First-principles data

* CuAu3 (Pm-3m): RPBE longitudinal sound velocity vl (polycrystalline) 3.137 km s⁻¹, S-wave velocity of the polycrystalline material 1.300 km s⁻¹, Debye temperature from elastic constants 169.1 K
* rock-salt SnSe (Fm-3m): PW91 longitudinal sound velocity vl (polycrystalline) 3.905 km s⁻¹, S-wave velocity of the polycrystalline material 2.252 km s⁻¹, Debye temperature from elastic constants 246.4 K; vs expt.: SnSe (Pnma): transverse speed of sound = 1250 m/s (ultrasonic pulse echo), Debye temperature = 189 K (polycrystal, calorimetric, T^3 term of the low-temperature heat capacity); SnSe (α, Pnma): longitudinal speed of sound = 2717 m/s
* TiIr4Al (F-43m, #216): MACE-MPA-0 (machine-learned potential) longitudinal sound velocity vl (polycrystalline) 4.627 km s⁻¹, S-wave velocity of the polycrystalline material 2.012 km s⁻¹, Debye temperature from elastic constants 268.4 K
* cadmium telluride (Fm-3m, #225), cell parameters taken from SnTe: PET-OMAD-S (machine-learned potential) longitudinal sound velocity vl (polycrystalline) 2.815 km s⁻¹, S-wave velocity of the polycrystalline material 1.532 km s⁻¹, Debye temperature from elastic constants 162.0 K; vs expt.: unstrained CdTe (F-43m): longitudinal speed of sound = 3.08 km/s, Debye temperature = 161 K (calorimetric, low-temperature heat capacity); unstrained CdTe (zincblende, F-43m): transverse speed of sound = 1.7 km/s (300 K)